PBE+D3(BJ) run on monoclinic VHfS4 in P2/m, free-standing 2D crystal, number of layers: 1 finished: electron work function = 5.81 eV
DFT (PBE) run on ordered WTe1.5S0.5, free-standing 2D crystal (remark: doubtful) finished: electron work function = 4.49 eV
DFT (PBE) run on WC-type NbN(11-20) in P-6m2, thickness t = 8.8 Å finished: electron work function = 4.07 eV [experiment: NbN (phase not stated): work function = 3.92 eV]
PW91 run on Co, film with its surfaces parallel to the (111) planes, ~14 Å thick finished: electron work function = 5.06 eV
HSE03 run on MoS2, substitutional iodine on the sulfur site (IS) in a sheet, I doping level: 7.14% (remark: doubtful) finished: electron work function = 4.70 eV
DFT (PBE) run on PbSiGe2 in Cm, (010) surface, 6.3 Å film finished: electron work function = 4.17 eV
DFT (r2SCAN) run on hexagonal Mo2WC3(11-20) in P-6m2, thickness t = 5.8 Å finished: electron work function = 4.41 eV
DFT (r2SCAN) run on TiSi, film with its surfaces parallel to the (010) planes, approximately 8 Å thick, with Ta on the outermost Ti sites finished: electron work function = 3.91 eV
hybrid DFT (HSE06) run on SbAs, film with its surfaces parallel to the (11-20) planes, approximately 10 Å thick, with P on the outermost Sb sites (remark: doubtful: the step to a band edge, which was taken from another method's bands, may not hold here) finished: electron work function = 5.01 eV
DFT (PBEsol) run on rhombohedral Pb2CGe(11-20) in R3m, thickness t = 6.6 Å finished: electron work function = 4.11 eV
DFT (PBEsol) run on NbTa in Cmmm, (100) surface, 4.9 Å film finished: electron work function = 3.74 eV
DFT (PBE) run on trigonal PtSeTe(11-20) in P3m1, thickness t = 9.8 Å finished: electron work function = 4.96 eV
DFT (PBE) run on rhombohedral AlInAsSb(11-20) in R3m, thickness t = 5.9 Å finished: electron work function = 4.19 eV
DFT (PBE) run on orthorhombic NiGe(100) in Pnma, thickness t = 10.6 Å finished: electron work function = 4.64 eV
DFT (PBE) run on tetragonal AlNiRuTa(110) in P4mm, thickness t = 6.4 Å finished: electron work function = 4.48 eV
DFT (PBEsol) run on LaYAl6 in P-6m2, (11-20) surface, 12.9 Å film finished: electron work function = 3.68 eV
DFT-LDA run on fcc Ag(111), thickness t = 21.5 Å finished: electron work function = 4.81 eV [experiment: work function = 4.46 eV (single crystal, (111) face)]
DFT (PBE) run on RhGe, film with its surfaces parallel to the (001) planes, approximately 10 Å thick, with As on the outermost Ge sites finished: electron work function = 4.89 eV
DFT (PBEsol) run on tetragonal Mn2Sb(100) in P4/nmm, thickness t = 3.9 Å (remark: not the ground state) finished: electron work function = 4.24 eV
DFT (PBEsol) run on WMoSi4 in Cmme, (110) surface, 7.8 Å film finished: electron work function = 4.87 eV
DFT (PBE) run on trigonal NbTiC(11-20) in P3m1, thickness t = 7.6 Å finished: electron work function = 3.28 eV
DFT (r2SCAN) run on cubic YB12(001) in Fm-3m, thickness t = 3.7 Å finished: electron work function = 5.98 eV [experiment: YB12 (Fm-3m): work function = 4.6 eV]
DFT (r2SCAN) run on hcp In(0001) in P6_3/mmc, thickness t = 15.8 Å finished: electron work function = 3.92 eV [experiment: In (I4/mmm): work function = 4.1 eV (approximate)]
DFT (PBE) run on Ge4H, free-standing 2D crystal, Br substitution at the outermost H sites finished: electron work function = 5.45 eV
DFT (r2SCAN) run on orthorhombic TaTiSi4(110) in F222, thickness t = 8.3 Å finished: electron work function = 4.19 eV
DFT (PBE) run on Td-WTe2, free-standing 2D crystal, thickness of 3 layers finished: electron work function = 4.36 eV [experiment: WTe2 (Pmn21): work function = 4.9 eV ((001) face, laser ARPES)]
r2SCAN+rVV10 run on tetragonal BiPd2SrP(110) in I4mm, thickness t = 4.4 Å finished: electron work function = 3.77 eV
DFT (PBEsol) run on Al3Ru2, film with its surfaces parallel to the (001) planes, approximately 14 Å thick, with Co on the outermost Al sites finished: electron work function = 4.67 eV
DFT (PBE) run on monoclinic Cu2Pd5(100) in C2/m, thickness t = 10.9 Å finished: electron work function = 4.90 eV
r2SCAN+rVV10 run on orthorhombic Al4CuPt(110) in Cmme, thickness t = 4.4 Å finished: electron work function = 4.50 eV
PBE+D3(BJ) run on α-Ca(110), thickness t = 13.5 Å finished: electron work function = 2.80 eV [experiment: Ca (Fm-3m): work function = 2.76 eV (thermionic)]
DFT (r2SCAN) run on HfNbCN in R3m, (11-20) surface, 6.3 Å film finished: electron work function = 3.51 eV